{"formula": "MgCu2O4", "sg": "I41/amd", "xc": "GGA-PBE", "ρ [g cm⁻³]": 4.249, "mean nearest-neighbour (NN) spacing [Å]": 1.869, "a [Å]": 5.470, "c [Å]": 11.25, "minimum nearest-neighbour distance for Cu [Å]": 1.847}
{"formula": "RuCo2NiSi8", "sg": "R3m", "xc": "GGA-PBEsol", "DOS within ~0.4 eV of EF [states/eV per atom]": 0.322}
{"formula": "InN", "sg": "F-43m", "case": "-3% biaxial strain in the (001) plane", "lab value": "unstrained InN (P63mc): volume 15.39 Å³/atom (diffraction)", "xc": "GGA-PBE", "atomic volume [Å^3/atom]": 15.7}
{"formula": "In2GaAs2Sb", "sg": "#107", "xc": "GGA-PBE", "atomic volume [Å^3/atom]": 24.4}
{"formula": "zinc-blende ZnO", "lab value": "ZnO (P63mc): Young's modulus 123.6 GPa (single crystal, 298 K); ZnO (hexagonal, P63mc): shear modulus 45 GPa (polycrystal, 293 K)", "xc": "SevenNet-0 (machine-learned potential)", "polycrystalline shear modulus in the Voigt-Reuss-Hill approximation [GPa]": 35.83, "modulus of elasticity (Hill average) [GPa]": 98.41, "C11 [GPa]": 150.9, "C12 [GPa]": 118.7, "C44 [GPa]": 60.72}
{"formula": "LaIr3", "sg": "#166", "case": "at 16 GPa", "lab value": "LaIr3 (rhombohedral PuNi3 type, R-3m) at ambient pressure: a = 5.32, c = 26.34 Å (hexagonal setting, diffraction)", "xc": "r²SCAN", "a [Å]": 5.267, "c [Å]": 26.05, "ρ [g cm⁻³]": 17.09, "mean nearest-neighbour (NN) spacing [Å]": 2.708, "distance from lanthanum to the closest atom in its first coordination shell [Å]": 3.041, "largest La–ligand distance in the first coordination shell [Å]": 3.658}
{"formula": "Dy5Co2Bi", "sg": "#140", "xc": "GGA-PBE", "ΔHf [eV per atom]": -0.35}
{"formula": "In2Ga3N2As3", "sg": "#44", "case": "-1% uniaxial strain along [100]", "xc": "r²SCAN+D3(BJ)", "elastic strain energy [meV atom⁻¹]": 0.832, "uniaxial stress (tension positive) [GPa]": -1.296}
{"formula": "trigonal selenium", "lab value": "bulk modulus 9.097 GPa", "xc": "GGA-PBEsol", "bulk modulus [GPa]": 29}
{"formula": "Ta3Mo", "sg": "#123", "xc": "PET-OMAD-S (machine-learned potential)", "remark": "without LO-TO splitting", "highest optical phonon frequency at Γ [cm⁻¹]": 205}
{"formula": "Ge5C3", "sg": "#215", "case": "on the lattice of Si5C3", "xc": "PET-OMat-S (machine-learned potential)", "polycrystalline shear modulus in the Voigt-Reuss-Hill approximation [GPa]": 98.94, "modulus of elasticity (Hill average) [GPa]": 259.3, "C11 [GPa]": 323.0, "C12 [GPa]": 180.7, "C44 [GPa]": 123.4}
{"formula": "ordered Ta0.5Nb0.5Bi", "sg": "#44", "xc": "PET-OMAD-S (machine-learned potential)", "polycrystalline shear modulus in the Voigt-Reuss-Hill approximation [GPa]": 43.24, "modulus of elasticity (Hill average) [GPa]": 115.6, "ν (Hill average)": 0.337, "longitudinal sound speed in the polycrystalline material [km/s]": 3.699, "polycrystalline transverse sound velocity [km/s]": 1.837, "Debye temperature ΘD from the average sound velocity [K]": 217.7}
{"formula": "KAs4O6Cl", "sg": "P6/mmm", "xc": "GGA-PBEsol", "theoretical smallest direct gap [eV]": 3.144}
{"formula": "InGa2N3", "sg": "I-4m2", "case": "-2% uniaxial strain along [001]", "xc": "LDA", "hole effective mass (harmonic mean over directions) [mₑ]": 0.236}
{"formula": "Li13Sn5", "sg": "#164", "lab value": "volume 18.20 Å³/atom (diffraction)", "xc": "r²SCAN", "atomic volume [Å^3/atom]": 18.0}
{"formula": "ordered W0.75Mo0.25Se2", "sg": "#187", "xc": "LDA", "theoretical VBM–CBM gap [eV]": 0.75}
{"formula": "TiSiGe", "sg": "#12", "case": "+2.4% biaxial strain in the (001) plane, other dimensions held", "xc": "revTPSS", "DOS within ~0.4 eV of EF [states/eV per atom]": 0.347}
{"formula": "AlN (aluminum nitride)", "sg": "#205", "lab value": "AlN (P63mc): shear modulus 131 GPa (ceramic, average over several tests, plate impact tests), Young's modulus 308 GPa (298 K)", "xc": "MACE-MPA-0 (machine-learned potential)", "polycrystalline shear modulus in the Voigt-Reuss-Hill approximation [GPa]": 114.8, "modulus of elasticity (Hill average) [GPa]": 281.9, "C11 [GPa]": 358.5, "C12 [GPa]": 79.80, "C44 [GPa]": 100.8}
{"formula": "KAgAlF5", "sg": "Pmmm", "case": "+2.25% shear strain between [001] and [100]", "xc": "GGA-PBEsol", "mean nearest-neighbour (NN) spacing [Å]": 2.032, "distance from potassium to the closest atom in its first coordination shell [Å]": 2.766, "largest K–ligand distance in the first coordination shell [Å]": 2.982}
{"formula": "Ge2SiN4", "sg": "#11", "case": "-0.75% biaxial strain in the (001) plane", "xc": "GGA-PBEsol", "elastic strain energy [meV atom⁻¹]": 1.712, "average in-plane stress (σxx + σyy)/2 (tensile > 0) [GPa]": -2.968}
{"formula": "Sn3Ge7C2", "sg": "Cm", "xc": "GGA-PBE", "ΔHf [eV per atom]": 0.46}
{"formula": "ordered AlP0.4As0.6", "sg": "#119", "case": "+2% uniaxial strain along [100]", "xc": "GFN1-xTB (tight binding)", "elastic strain energy [meV atom⁻¹]": 2.256, "uniaxial stress (tension positive) [GPa]": 1.651}
{"formula": "HfZrS4", "sg": "P-3m1", "case": "-2.4% biaxial strain in the (0001) plane", "xc": "PBE+D3(BJ)", "hole effective mass (harmonic mean over directions) [mₑ]": 0.397, "elastic strain energy [meV atom⁻¹]": 13.97, "average in-plane stress (σxx + σyy)/2 (tensile > 0) [GPa]": -4.379}
{"formula": "ordered Ta0.75Nb0.25Ru", "sg": "#139", "case": "at 8 GPa", "xc": "SevenNet-l3i5 (machine-learned potential)", "atomic volume [Å^3/atom]": 15.6}
{"formula": "GeSn2N4", "sg": "#11", "xc": "GGA-PBEsol", "theoretical VBM–CBM gap [eV]": 0.53}
{"formula": "FeCl2 (ferrous chloride)", "sg": "#12", "xc": "WC", "remark": "not the ground state; doubtful", "DOS within ~0.4 eV of EF [states/eV per atom]": 0.905}
{"formula": "HfZrCN", "sg": "#160", "xc": "SevenNet-0 (machine-learned potential)", "atomic volume [Å^3/atom]": 12.5}
{"formula": "TaNbSe3", "sg": "#11", "case": "-1.5% uniaxial strain along [010]", "xc": "GGA-PBE", "atomic volume [Å^3/atom]": 20.3}
{"formula": "C (carbon)", "sg": "#227", "lab value": "volume 5.67 Å³/atom (313 K, diffraction)", "xc": "CHGNet 0.3.0 (machine-learned potential)", "atomic volume [Å^3/atom]": 5.7}
{"formula": "Ru4AlGaO8", "sg": "#216", "xc": "GGA-PBEsol", "DOS within ~0.4 eV of EF [states/eV per atom]": 0.565, "near-EF spin polarization [%]": -35.77, "maximum local spin moment [μ_B]": 0.507}
{"formula": "NiRu", "sg": "#123", "xc": "GGA-PBEsol", "bulk modulus [GPa]": 286}
{"formula": "In6GaAs7", "sg": "#160", "case": "+0.5% biaxial strain in the (0001) plane", "xc": "GGA-PBE", "lattice strain perpendicular to the (0001) planes [%]": -0.287}